A two-dimensional crystal of MgCdI4 [P2/m] (2 layers) was studied in r2SCAN+D3(BJ), where its electron affinity (EA) equals 4.00 eV.

the SrNiAl2 (11-20) surface [R3m] (6.3 Å film) was studied in HSE (remark: doubtful: it includes the strain energy of another functional's geometry), where its surface energy σ equals 1.03 J m-2.

Within HSE, Cu_Mg in MgIn8 [I4/mmm] (1 in 4) (remark: doubtful: it includes the strain energy of another functional's geometry) is found to have a substitutional energy of 0.79 eV.

Within r2SCAN+D3(BJ), ZrV2Te6 [C2/m] is found to have a mean interlayer d-spacing of 6.518 angstrom.

Within r²SCAN, the AgBS2 (001) surface [C2/c] (11.6 Å film) is found to have a surface energy σ of 0.33 J m-2.

As_Si in Pt5AgSi [P4/mmm] (1 in 4) was studied in GGA-PBEsol, where its near-Fermi-level density of states (DOS, window half-width ≈ 0.4 eV) equals 0.725 states/eV per atom.

Within r²SCAN, the Hf2Zn2Ga (100) surface [Cmmm] (10.5 Å film) is found to have a work function Φ of 4.49 eV.

Within SG4, Ga substituting for Ag in chalcopyrite AgAlSe2 [I-42d] (1 in 8) is found to have a substitutional energy of 0.90 eV.

Within r²SCAN, the Hf2CN4 (10-11) surface [P-3m1] (14.2 Å film) is found to have a surface energy σ of 1.04 J m-2.

Cd substituting for Zn in MgZn2S3 [Cm] (1 in 10) was studied in HSE, where its calculated max. energy gap near EF equals 3.598 eV and its calculated occupied-unoccupied gap equals 3.598 eV.

Hf substituting for Li (site 2 of 2) in hexagonal LiO [P63/mmc] (1 in 16) was studied in HSE, where its calculated max. energy gap near EF equals 2.766 eV, its calculated occupied-unoccupied gap equals 1.546 eV, its net spin magnetisation per cell equals 3 μ_B and its maximum local spin moment equals 0.436 μ_B. When undoped LiO (P63/mmc) is measured, the optical gap is 3.0 eV (powder, 295 K, UV/Vis diffuse reflectance).

La3Fe2B2N3 [I4/mmm] was studied in PET-OMat-S (machine-learned potential), where its formation energy equals -0.97 eV/atom.